Calculated properties

At the hybrid DFT (HSE06) level, RbAuSe (space group Pmma) shows a calculated Eg^dir of 2.04 eV. According to r²SCAN+U, Ca2Fe2O5 (space group No. 25) has a calculated Eg^dir of 2.27 eV. At the vdW-DF-cx level, NbSe2F2 (space group C2/m) shows a calculated Eg^dir of 0.78 eV. According to hybrid DFT (HSE06), Cs6AsBr2Cl (space group P21/c) has a calculated Eg^dir of 0.75 eV. As measured, LiNbO3 (R3c) has a smallest direct gap of 4.12 eV (optical absorption). At the hybrid DFT (HSE06) level, ilmenite LiNbO3 shows a calculated Eg^dir of 5.50 eV. At the hybrid DFT (HSE06) level, CsSb(PO4)2 (space group No. 147) shows a calculated Eg^dir of 5.43 eV. At the DFT (r2SCAN) level, Li5AsSe (space group P4/mmm) shows a calculated Eg^dir of 2.31 eV. At the PBE+U level, KCr2OF5 (space group No. 123) shows a calculated Eg^dir of 1.71 eV. At the r²SCANh level, Lu2MgTiO6 (space group No. 26) shows a calculated Eg^dir of 4.29 eV, a mass density of 7.11 g/cm3 and a signed distance to the hull of all other phases (positive above) of 20 meV/atom. At the hybrid DFT (HSE06) level, AgTa(BO3)2 (space group No. 148) shows a calculated Eg^dir of 4.91 eV, a mass density of 5.84 g/cm3 and a signed distance to the hull of all other phases (positive above) of 30 meV/atom. Experiment gives OsP4 (h, triclinic, P-1) a band gap of 0.6 eV (powder, 450 to 500 K, thermal gap, twice the resistivity activation energy, resistivity vs temperature). At the hybrid DFT (HSE06) level, OsP4 (space group No. 20) shows a calculated Eg^dir of 1.78 eV. According to hybrid DFT (HSE06), KCuMnSe2 (space group No. 119) has a calculated Eg^dir of 2.70 eV. At the hybrid DFT (HSE06) level, PbCuO2 (space group No. 74) shows a calculated Eg^dir of 2.74 eV and a mass density of 8.78 g/cm3. At the hybrid DFT (HSE06) level, RbUO3 (space group Pm-3m) shows a calculated Eg^dir of 3.76 eV. According to r²SCAN+U, MnWO3F3 (space group No. 1) has a calculated Eg^dir of 1.50 eV. According to hybrid DFT (HSE06), Ba2SnTeS2 (space group No. 8) has a calculated Eg^dir of 1.01 eV. According to hybrid DFT (HSE06), Tl2Ca3(CN2)4 (space group No. 164) has a calculated Eg^dir of 3.04 eV. According to DFT-PBE, delafossite CuCoO2 (space group No. 166) has a calculated Eg^dir of 0.71 eV. At the hybrid DFT (HSE06) level, ordered CsGeI1.5Br1.5 (space group No. 160) shows a calculated Eg^dir of 1.35 eV. According to hybrid DFT (HSE06), Al2SnAs2Se (space group No. 160) has a calculated Eg^dir of 1.26 eV. At the hybrid DFT (HSE06) level, BaGeTeO6 (space group No. 149) shows a calculated Eg^dir of 5.29 eV, a mass density of 5.47 g/cm3 and a signed distance to the hull of all other phases (positive above) of -61 meV/atom. At the r²SCAN+rVV10 level, Eu2PO3N (space group C2/m) shows a calculated Eg^dir of 0.57 eV. According to r²SCANh, Rb4TeO5 (space group No. 79) has a calculated Eg^dir of 3.18 eV, a calculated band gap with SOC of 3.18 eV, a mass density of 4.50 g/cm3 and a signed distance to the hull of all other phases (positive above) of 16 meV/atom. Measurements on Cu2O(SO4) (dolerophanite, C2/m) find a density of 4.17 g/cm³ (specific gravity). At the hybrid DFT (HSE06) level, Cu2O(SO4) (space group No. 70) shows a calculated Eg^dir of 3.75 eV and a mass density of 4.42 g/cm3.